Calculated properties

With r²SCAN, we obtain for Nb4Ru2CN (P-3m1) a V/N of 13.7 A^3/atom.
With MEAM (force field), we obtain for fcc Ir (#225) (at 10 GPa) a V/N of 13.8 A^3/atom. Experimentally, Ir (Fm-3m) at ambient pressure has a volume of 14.15 Å³/atom (diffraction).
With PET-OMat-S (machine-learned potential), we obtain for CuGeLi<sub>2</sub> (#216) a V/N of 13.2 A^3/atom.
Calculations on SrAgP (P63/mmc) with LDA yield a V/N of 21.8 A^3/atom. When it is measured, the volume is 23.09 Å³/atom (diffraction).
With LDA, we obtain for Al<sub>2</sub>CuRh (#123) a V/N of 12.7 A^3/atom.
Calculations on NbW<sub>2</sub> (#164) with r²SCAN yield a V/N of 16.5 A^3/atom.
With PBE, we obtain for Si<sub>4</sub>TaW (#123) a V/N of 14.2 A^3/atom.
Calculations on D022 Al<sub>3</sub>Ti (#139) (-0.75% biaxial strain in the (001) plane) with LDA yield a V/N of 15.0 A^3/atom.
Calculations on H-phase CSTi<sub>2</sub> (-1% biaxial strain in the (0001) plane) with r²SCAN yield a V/N of 12.3 A^3/atom. In experiments on unstrained CSTi2 (P63/mmc), the volume is 12.49 Å³/atom (diffraction).
With PBEsol, we obtain for CHfNTa (#123) a V/N of 11.2 A^3/atom.
Calculations on AlAs<sub>2</sub>B (#115) with PET-OMAD-S (machine-learned potential) yield a V/N of 18.0 A^3/atom.
With PBEsol, we obtain for Ag<sub>2</sub>B<sub>2</sub>CY (#139) a V/N of 13.4 A^3/atom.